DFT results

crystal	space group	method	theoretical band gap [eV]	lab value
CaMg4Pd5	P4/mmm	DFT (r2SCAN)	0.00	-
SrMgBiH	P4/nmm	DFT (r2SCAN)	0.82	-
Rb2KWCl8	P-1	r2SCAN+U+rVV10	1.12	-
CrSbSe4	C2/m	r2SCAN+rVV10	0.00	-
La2RhCuZn4	Amm2	DFT (r2SCAN)	0.00	-
K4SI2	I4/mmm	hybrid DFT (HSE06)	2.49	-
ordered Ba2SiTe2.5Se1.5	P1	hybrid DFT (HSE06)	2.18	-
MoSeS	P-3m1	GW (G0W0@r2SCAN)	1.18	MoSeS (Janus 1H monolayer, P3m1): optical gap = 1.75 eV (monolayer, 77 K, photoluminescence)